{"compound": "Cs2O", "system": "two-dimensional crystal", "method": "optB88-vdW", "remark": "without LO-TO splitting", "highest phonon wavenumber at q = 0 (without LO–TO splitting) [1/cm]": 340}
{"compound": "AuS2Cl", "space_group": "C2221", "system": "-1% axial strain in the [100] direction", "method": "DD-r²SCANH", "calculated lowest direct band-gap energy E_dir [eV]": 2.010, "median optical transition energy [eV]": 3.584}
{"compound": "ordered Mg0.25Zn0.75O", "space_group": "Pmc21", "method": "PBEsol", "calculated lowest direct band-gap energy E_dir [eV]": 1.206, "measured": "Mg0.25Zn0.75O (alloy, wurtzite, P63mc): band gap = 3.8 eV (film, 300 K, optical absorption)"}
{"compound": "MnAu3", "space_group": "I4/mmm", "method": "PBEsol", "remark": "not the ground state", "minimum optical phonon frequency ω_min at the Γ point (imaginary modes negative) [1/cm]": 57.78}
{"compound": "In3S4", "space_group": "C2/m", "method": "r2SCAN", "ρ_calc [g/cm3]": 4.844, "mean nearest-neighbor separation [angstrom]": 2.599, "lattice parameter a [angstrom]": 14.04, "lattice constant b [angstrom]": 3.832, "cell length c [angstrom]": 6.550, "β (conventional cell) [°]": 113.2}
{"compound": "ordered In0.75Al0.25P0.75As0.25", "space_group": "Cm", "method": "r2SCAN", "calculated lowest direct band-gap energy E_dir [eV]": 1.389}
{"compound": "NiRh7Pd2", "space_group": "C2", "system": "under biaxial strain of -0.8% in the (001) plane", "method": "HSE06", "remark": "doubtful: the cells may be in different spin or electronic states, so their differences needn't come from the stated change", "electronic density of states near the Fermi level (within about 0.2 eV) [states/eV per atom]": 0.703, "spin polarization near the Fermi level [%]": -7.11, "max. atomic spin moment ms [Bohr magnetons]": 1.315}
{"compound": "rorisite (CaFCl)", "space_group": "P4/nmm", "system": "under biaxial strain of -1.2% in the (001) plane", "method": "PET-OMAD-S (machine-learned potential)", "ΔE vs. the undeformed cell [meV per atom]": 1.220, "average in-plane stress (tensile positive) [GPa]": -0.995}
{"compound": "SnPbGe3Si", "space_group": "Cm", "system": "Cm atomic arrangement with 57% mixed pairs", "method": "r²SCAN-L", "electronic density of states near the Fermi level (within about 0.4 eV) [states/eV per atom]": 0.070}
{"compound": "MgSr2PdO5", "space_group": "Immm", "method": "r2SCAN", "cell volume per atom [A^3/atom]": 14.1}
{"compound": "Ba2NiAg3Si2", "space_group": "P3m1", "system": "same cell size and shape as Ba2NiCu3Si2", "method": "r²SCAN+rVV10", "electronic density of states near the Fermi level (within about 0.2 eV) [states/eV per atom]": 0.420}
{"compound": "Ti2Mn2VNiAl2", "space_group": "P-4m2", "method": "PBEsol+SOC", "remark": "doubtful", "calculated energy band gap [eV]": 0.00}
{"compound": "cubic K2SnCl6", "space_group": "Fm-3m", "system": "-1% biaxial strain in the (001) plane", "method": "r2SCAN", "cell volume per atom [A^3/atom]": 27.5, "measured": "unstrained K2SnCl6 (Fm-3m): volume = 27.45 Å³/atom (diffraction)"}
{"compound": "Ag6NiO4", "space_group": "P63mc", "method": "PBE+U", "lattice parameter a [angstrom]": 8.404, "cell length c [angstrom]": 5.346}
{"compound": "TaGe", "space_group": "F-43m", "method": "HSE06", "electronic density of states near the Fermi level (within about 0.2 eV) [states/eV per atom]": 0.496, "average electron speed at the Fermi level [10⁵ m/s]": 5.743}
{"compound": "CsK2RhO2", "space_group": "I4/mmm", "system": "under biaxial strain of +3% in the (001) plane", "method": "LDA", "magnetic moment per atom [Bohr magnetons per atom]": 0.33}
{"compound": "BaMg2Si2O7", "space_group": "C2/c", "system": "under biaxial strain of +1.5% in the (001) plane", "method": "HSE06", "calculated lowest direct band-gap energy E_dir [eV]": 6.335, "ΔE vs. the undeformed cell [meV per atom]": 1.100, "average in-plane stress (tensile positive) [GPa]": 0.821}
{"compound": "ordered NbS0.5Se0.5Te", "space_group": "P3m1", "system": "P3m1 atomic arrangement with 0% mixed pairs", "method": "HSE06", "electronic density of states near the Fermi level (within about 0.4 eV) [states/eV per atom]": 0.647}
{"compound": "MgCl2", "system": "sheet, +1% biaxial strain in its plane", "method": "HSE12s", "remark": "without LO-TO splitting", "highest phonon wavenumber at q = 0 (without LO–TO splitting) [1/cm]": 394}
{"compound": "Ag2HfSO6", "space_group": "R3", "method": "r²SCANh", "energy at which optical absorption first reaches 10 per micrometre [eV]": 4.041, "R at 589 nm [%]": 12.82, "real part of the complex refractive index at 589 nm": 2.115, "absorption index k at 589 nm": 0.011, "real part of the complex refractive index at 193 nm": 2.154, "absorption index k at 193 nm": 0.625}
{"compound": "Mo2RhAl", "space_group": "P4/mmm", "system": "on the lattice of Mo2RhCo", "method": "OFR2", "electronic density of states near the Fermi level (within about 0.2 eV) [states/eV per atom]": 0.596, "average electron speed at the Fermi level [10⁵ m/s]": 3.066}
{"compound": "ordered In0.25Ga0.375Al0.375As", "space_group": "P3m1", "method": "r2SCAN", "harmonic average of the effective mass of holes over crystal directions [mₑ]": 0.192}
{"compound": "C36H22Br3N10", "space_group": "P-1", "system": "P = 0.5 GPa", "method": "rVV10", "magnetic moment per atom [Bohr magnetons per atom]": 0.00}
{"compound": "MnCu3", "space_group": "Pm-3m", "method": "PBEsol", "remark": "not the ground state", "electronic density of states near the Fermi level (within about 0.2 eV) [states/eV per atom]": 0.741, "average electron speed at the Fermi level [10⁵ m/s]": 3.150, "spin polarization near the Fermi level [%]": -70.03, "Hill shear modulus [GPa]": 54.28, "E_Hill [GPa]": 144.9, "single-crystal elastic constant C11 [GPa]": 179.5}
{"compound": "Hf4AlCN4", "space_group": "I4mm", "method": "PBEsol", "cell volume per atom [A^3/atom]": 11.1}
{"compound": "TlHF2", "space_group": "P63/mmc", "method": "mBJ", "harmonic average of the effective mass of holes over crystal directions [mₑ]": 3.759}
{"compound": "Na2CdGeO4", "space_group": "I-4", "method": "PBEsol", "calculated energy band gap [eV]": 2.10}
{"compound": "AgH2OCl", "space_group": "Pmma", "system": "-1% biaxial strain in the (001) plane", "method": "r2SCAN", "remark": "doubtful", "harmonic average of the effective mass of holes over crystal directions [mₑ]": 1.119}
{"compound": "RbKCdO2", "space_group": "I4mm", "system": "under biaxial strain of -1.5% in the (001) plane", "method": "HSE06", "calculated energy band gap [eV]": 2.99}
{"compound": "Be4CdTe5", "space_group": "P3m1", "method": "SevenNet-0 (machine-learned potential)", "E_f [eV atom⁻¹]": -0.36}
{"compound": "alpha-CuGaO2", "system": "-0.75% axial strain in the [11-20] direction", "method": "r2SCAN", "remark": "doubtful", "harmonic average of the effective mass of holes over crystal directions [mₑ]": 1.621}
{"compound": "Nb2MnTe4", "space_group": "C2/m", "system": "up-up-down magnetic order", "method": "WC", "max. atomic spin moment ms [Bohr magnetons]": 3.695, "ΔE vs. the calculation with initially parallel spins [meV per Mn atom]": -17.32}